Compound & Space group & System & Method & Result & measured \\
\hline
ScCu$_2$GaO$_4$ & P-3m1 & biaxially strained by -1.5% in the (0001) plane & GGA-PBEsol & energy relative to the unstrained cell 4.482 meV/atom; mean in-plane stress, positive in tension -3.848 GPa & - \\
Hf3Zr2O10 & R-3m & +3% biaxial strain in the (10-10) plane & GGA-PBEsol & lattice constant a 3.509 Å; lattice constant c 44.95 Å; density 8.866 g/cm³; mean distance to the nearest neighbour 2.141 Å; shortest distance from O to its first shell of neighbours 2.135 Å; longest distance from O to its first shell of neighbours 2.258 Å & - \\
VMoSi4 & P2 & - & GGA-PBE & net moment 0.00 μB/atom & - \\
NaSbTe$_2$ & R-3m & +2.4% [0001] uniaxial strain & PBE+D3(BJ) & theoretical smallest direct gap 1.085 eV & unstrained NaSbTe2 (alloy, Fm-3m): band gap 0.47 eV \\